## clean Si-Co-Si trilayer-terminated CoSi2(111), N atom (bonded to 2 H and N, and to Si of the surface) of intact adsorbed N2H4, surface coverage 0.91 nm⁻²
PBEsol ΔSCF on r²SCAN+rVV10 geometries results
remark: its lab check passed, but had no case like this
N 1s binding energy (referenced to the Fermi level, calibrated to one measured line): 401.45 eV

## N penetration into Ta(110), N coverage 1.6 × 10¹⁴ cm⁻², on-surface → subsurface (to 2.15 Å depth), lowest-energy site for each
RPBE + harmonic transition-state theory on rescaled rev-vdW-DF2 geometries and vibrations results
decadic logarithm of the 200 °C rate coefficient in s⁻¹: -2.5
decadic logarithm of the 300 °C rate coefficient in s⁻¹: 0.2
decadic logarithm of the 400 °C rate coefficient in s⁻¹: 2.1

## Ga3≡N• dangling bond near the Al2O3/GaN(0001) interface, 1.0 Å into the GaN from interface 2, the N face, (000-1), of GaN against Al2O3, total charge 0, reaction: N• + H2 → N-H + H
HSE results
remark: one path at one site in one model; not checked against measurements
transition-state energy relative to the isolated neutral dangling bond and gas-phase H2: 0.56 eV
final-state energy relative to the isolated neutral dangling bond and gas-phase H2: 0.01 eV
E(separated products) − E(separated reactants): -0.28 eV

## gas-phase reaction InEt → InH + C2H4
PBE0-D3(BJ) results
transition-state imaginary wavenumber (magnitude): 712 1/cm
d(C-H) of the breaking bond in the transition state: 1.809 Å
d(In-C) of the breaking bond in the transition state: 2.499 Å
length of the incipient In-H bond at the first-order saddle point: 1.908 Å

## isolated neutral Mn–Cs atom pair, lowest-energy electronic solution found, head-on encounter, energy as E_CM
scalar-relativistic Hartree-Fock results
remark: not checked against measurements
classical turning point at 1 eV: 3.086 Å
classical turning point at 3 eV: 2.432 Å
classical turning point at 10 eV: 1.903 Å
classical turning point at 30 eV: 1.489 Å
classical turning point at 100 eV: 1.141 Å
classical turning point at 300 eV: 0.879 Å

## (Ga, Gd)-codoped w-AlN with Ga on 16.7% and Gd on 16.7% of cation sites, zero pressure, one Al32Ga8Gd8N48 SQS, single-domain state
HSE results
remark: not checked against measurements
piezoelectric modulus e33: 1.51 C/m²
piezoelectric modulus e31: -0.59 C/m²
piezoelectric modulus e15: -0.38 C/m²
effective piezoelectric stress coefficient e31,f of a clamped film: -1.16 C/m²

## hydroxylated monoclinic HfO2(-111), with 2.3 terminal OH and 2.3 bridging OH per nm², surface Hf atom (bonded to 6 O, and to O of the adsorbate; 1.5 Å below the adsorbate-free surface's top heavy atom) beside intact adsorbed Hf(MeCp)2Me(OMe), coverage 0.76 per nm²
PBEsol ΔSCF on r²SCAN+rVV10 geometries results
remark: its lab check passed, but had no case like this; its calibration, in a metal, may not carry over; less sure for a transition metal in a compound
Hf 4f7/2 core-electron binding energy (CEBE) from the adsorbate-free substrate's vacuum level on a scale anchored to one measured line: 21.04 eV

## methylated amorphous SiO2 with 2.8 Si-CH3/nm² and 1.4 OH/nm² (model of SiOCH), reaction O-H* + HfCp(OMe)3 → O-Hf(OMe)3* + CpH (HfCp(OMe)3 = (cyclopentadienyl)trimethoxohafnium), supercell area 1.45 nm², p_gas = 10 Pa
transition-state theory on optB88-vdW//r²SCAN+rVV10 results
remark: r2SCAN+rVV10 missed its lab check on sticking probabilities; one patch of a glass that a learned potential made; the slab may have a lower form; with estimated vibrations
log10 of the site-normalized net reaction rate in s⁻¹ at 150 °C, with competing channels neglected: -0.4
log10 of the site-normalized net reaction rate in s⁻¹ at 250 °C, with competing channels neglected: -1.2
log10 of the site-normalized net reaction rate in s⁻¹ at 350 °C, with competing channels neglected: -1.7
log10 of the site-normalized net reaction rate in s⁻¹ at 450 °C, with competing channels neglected: -2.1

## pristine Ru(0001), reaction Hf(NMe2)4 → Hf(NMe2)3* + NMe2* (Hf(NMe2)4 = tetrakis(dimethylamido)hafnium) at a full inhibitor layer of butanoic acid (bound by nPrCOOH → C4H7O2* + ½ H2; 6.3 per nm²), less one molecule per cell,, supercell area 1.57 nm², p_gas = 10 Pa
transition-state theory on r²SCAN+rVV10 results
remark: not checked against measurements; from a constrained structure, not a true saddle; with estimated vibrations
log10 of the pre-exponential factor for the reaction from the adsorbed state in s⁻¹ at 250 °C: 8.6
log10 of the forward rate constant from the adsorbed state (s⁻¹) at 250 °C: -33.3

## PtAl2 (space group Fm-3m)
r²SCAN+rVV10 on rescaled r²SCAN geometries results
formation energy: -0.95 eV atom⁻¹
measured: formation enthalpy -252 kJ/mol (quoted from the de Boer and Pretorius compilations)

## the reaction Mo(N(CH3)2)4* → Mo(N(CH3)2)3* + N(CH3)2* on Si-terminated Mo3Si(110)
rev-vdW-DF2 results
remark: this method missed its lab check; no saddle was found on the path
apparent barrier along the proposed path, referenced to the gas-phase reactant: -1.00 eV

## MoSi2 (molybdenum disilicide) (space group I4/mmm), C11b structure, uniaxial tension along [001], all other stress components relaxed
r²SCAN results
stiffness of the softest long-wavelength acoustic mode at a tensile strain of 5%: 144.0 GPa
stiffness of the softest long-wavelength acoustic mode at a tensile strain of 7.5%: 121.1 GPa